Simulation summary

Task: estimate the vdW-DF result for cubic CrAg<sub>3</sub>Se<sub>4</sub> (P-43m, cubic) (remark: doubtful: it includes the strain energy of another functional's geometry).
Answer: ΔH<sub>f</sub> -0.1 eV atom⁻¹

Q: What does PBEsol+DMFT give for the (11-20) surface plane of rhombohedral Ni<sub>3</sub>AgAl<sub>4</sub> (R3m, rhombohedral) (film thickness 4.1 Å) (remark: doubtful: the cells may differ in a second way, such as a distortion that only some of them made, so their differences needn't come from the stated change)?
A: The largest lasting magnetic moment of any d shell in the paramagnetic regime is 0.680 Bohr magnetons and the mass enhancement factor is 2.852.

Task: estimate the DFT (PBEsol) result for a molybdenum substitutional on iridium in hexagonal IrAl<sub>3</sub> (P6<sub>3</sub>/mmc, hexagonal) (dopant: Mo, 25%).
Answer: density of states within about 0.4 eV of the Fermi energy 0.271 states/eV per atom

Q: What does r²SCAN-L give for a neutral tungsten vacancy defect (next to 8 W) in cubic TiW<sub>7</sub> (Im-3m, cubic) (32-atom supercell, W-rich conditions) (remark: doubtful: it includes the strain energy of another functional's geometry)?
A: The defect formation energy is 4.3 eV.

Q: What does r²SCAN+SOC give for a neutral hafnium vacancy defect in tetragonal HfCuAl<sub>2</sub> (P4/mmm, tetragonal) (pure-element reservoirs, 32-atom supercell) (remark: doubtful: it includes the strain energy of another functional's geometry)?
A: The defect formation energy is 2.7 eV.

Task: estimate the r2SCAN meta-GGA result for a neutral O interstitial in Tl2CO3 (C2/m) (36-atom cell).
Answer: theoretical largest E<sub>g</sub> near the Fermi energy 2.229 eV and theoretical energy separation between the highest filled and lowest empty states 2.229 eV

Q: What does HSE06 hybrid DFT give for rhombohedral Mo<sub>3</sub>PdSe<sub>8</sub> (R-3, rhombohedral)?
A: The theoretical VBM–CBM gap is 0.0 eV.

Task: estimate the TM result for Ca2ZnNBi (P4/mmm).
Answer: average volume per atom 20 Å3/atom

Q: What does r²SCAN+D3(BJ) give for the (001) surface of tetragonal CsO2 (I4/mmm) (17.9 Å film) (remark: doubtful: it includes the strain energy of another functional's geometry)?
A: The specific surface energy is 0.2 J/m².

Task: estimate the r2SCAN meta-GGA result for the (110) surface plane of tetragonal HfPdCu (I4mm, tetragonal) (film thickness 7.1 Å).
Answer: theoretical VBM–CBM gap 0.0 eV

Task: estimate the r2SCAN meta-GGA result for CuZn2AlS4 (I-42m).
Answer: unit-cell edge length a 5.342 Å and c-axis lattice parameter 10.63 Å

Task: estimate the PET-OMAD-S (machine-learned potential) result for the (010) surface plane of orthorhombic MgLa<sub>3</sub>Pt<sub>2</sub>AuIn<sub>2</sub> (Amm2, orthorhombic) (film thickness 13.2 Å).
Answer: specific surface energy 1.0 J/m²

Task: estimate the r2SCAN meta-GGA result for a neutral platinum vacancy defect (next to 8 Mg and 4 Pt) in monoclinic Mg<sub>6</sub>Pt<sub>5</sub>Au (P2/m, monoclinic) (24-site supercell).
Answer: mean outward NN displacement Δr around the defect -0.019 Å and largest displacement magnitude among host-lattice atoms 0.053 Å

Task: estimate the vdW-DF-cx result for the (100) surface of ZrNi2Si2 (I4/mmm) (7.5 Å film).
Answer: density of states within about 0.2 eV of the Fermi energy 0.872 states/eV per atom

Q: What does r2SCAN meta-GGA give for tetragonal Pd<sub>4</sub>As (P-42<sub>1</sub>c, tetragonal)?
A: The ΔH<sub>f</sub> is -0.3 eV atom⁻¹.

Task: estimate the r2SCAN meta-GGA result for the (100) surface of RuNbO4 (P-421m) (9.6 Å film).
Answer: theoretical VBM–CBM gap 0.0 eV

Q: What does PET-OMat-S (machine-learned potential) give for the (11-20) surface plane of trigonal RbMgSbBr<sub>6</sub> (P312, trigonal) (film thickness 10.6 Å)?
A: The specific surface energy is 0.1 J/m².

Q: What does HSE06 hybrid DFT give for the (001) surface plane of triclinic InSnSe<sub>3</sub> (P-1, triclinic) (film thickness 7.2 Å)?
A: The theoretical minimum direct band gap is 2.241 eV.

Q: What does r2SCAN meta-GGA give for a neutral tellurium vacancy defect in hexagonal Zr<sub>2</sub>BTe (P6<sub>3</sub>/mmc, hexagonal) (32-site supercell)?
A: The mean outward NN displacement Δr around the defect is -0.013 Å and the largest displacement magnitude among host-lattice atoms is 0.061 Å.

Q: What does GFN1-xTB (tight binding) give for monoclinic In<sub>2</sub>AlGa<sub>3</sub>P<sub>4</sub>As<sub>2</sub> (C2, monoclinic)?
A: The average volume per atom is 24 Å3/atom.

Q: What does DFT-LDA give for the (110) surface of TiRuRhZn (F-43m) (6.4 Å film)?
A: The theoretical VBM–CBM gap is 0.0 eV.

Task: estimate the PBEsol+DMFT result for a neutral Se-on-Cu antisite in Ba4Cu3O6Se (Im-3m) (28-atom cell).
Answer: largest lasting magnetic moment of any d shell in the paramagnetic regime 0.337 Bohr magnetons and max. d-shell μ<sub>inst</sub> 0.878 Bohr magnetons

Q: What does OFR2 give for orthorhombic Sr<sub>2</sub>Pd<sub>4</sub>InAs<sub>3</sub> (C222, orthorhombic)?
A: The density of states within about 0.4 eV of the Fermi energy is 0.539 states/eV per atom.

Task: estimate the MEAM (force field) result for hexagonal Ti<sub>4</sub>Co<sub>3</sub> (P6<sub>3</sub>/m, hexagonal) (remark: without LO-TO splitting).
Answer: highest optical phonon frequency at Γ 326 cm^-1

Task: estimate the r2SCAN meta-GGA result for the (100) surface plane of tetragonal Sc<sub>5</sub>SiSe<sub>4</sub> (I4/m, tetragonal) (film thickness 12.8 Å).
Answer: work function 3.0 eV

Q: What does optB88-vdW give for the (001) surface of Ru2Rh3Pt4 (C2/m) (11.6 Å film)?
A: The work function is 5.6 eV.

Task: estimate the HSE06 hybrid DFT result for Ba3SrSn2Te6 (P1).
Answer: theoretical VBM–CBM gap 2.2 eV

Q: What does r²SCAN+D3(BJ)+SOC give for the (10-10) surface plane of trigonal Rh<sub>2</sub>Au<sub>3</sub>Zn<sub>4</sub> (P-3m1, trigonal) (film thickness 11.1 Å)?
A: The density of states within about 0.2 eV of the Fermi energy is 0.372 states/eV per atom.

Task: estimate the MGGAC result for the (010) surface of Ga5PSb4 (Imm2) (10.6 Å film).
Answer: theoretical minimum direct band gap 1.285 eV

Q: What does r2SCAN meta-GGA give for the (001) surface plane of monoclinic ordered Ge<sub>0.5</sub>Si<sub>0.5</sub>O<sub>2</sub> (P2<sub>1</sub>/c, monoclinic) (film thickness 4.7 Å)?
A: The ionization energy is 8.5 eV.

Q: What does DFT-LDA give for rhombohedral BaFe<sub>2</sub>P<sub>2</sub>O<sub>8</sub> (R-3, rhombohedral)?
A: The theoretical VBM–CBM gap is 0.0 eV.
Measurements on it find an optical gap of 1.5 eV (optical spectroscopy).

Q: What does r2SCAN meta-GGA give for a neutral C interstitial in SrAg3Ga2 (P-1) (24-atom cell)?
A: The density of states within about 0.4 eV of the Fermi energy is 0.396 states/eV per atom.